Simulation summary

compound  space group  theory  mean atomic volume [A^3/atom]  experiment
LaRhSn2  Cmcm  PBE  24.0  -
Th2C2Br  C2/m  PBE  21.1  -
sodium orthotitanate  P-1  PBE  14.1  -
BaDy2NiO5  Immm  PBE  13.9  volume 13.75 Å³/atom (diffraction)
NaLaNiRuO6  R3  r²SCAN+U  11.5  -
SrSc2O4  Cmcm  r2SCAN  12.6  -
LuFe2HfO6  P21/m  r²SCAN+U  10.6  -
PbBiO2Br  P4/nmm  r²SCAN+rVV10  20.6  -
Li2Ir  P-3m1  r2SCAN  14.5  -
NiAs-type FeN  P63/mmc  r2SCAN  8.7  volume 7.29 Å³/atom (diffraction)
Eu5Nb4O16(AsO4)  C2/c  r2SCAN  12.7  -
bcc arsenic  -  PBE  19.0  As (R-3m): volume 21.52 Å³/atom (299 K, diffraction)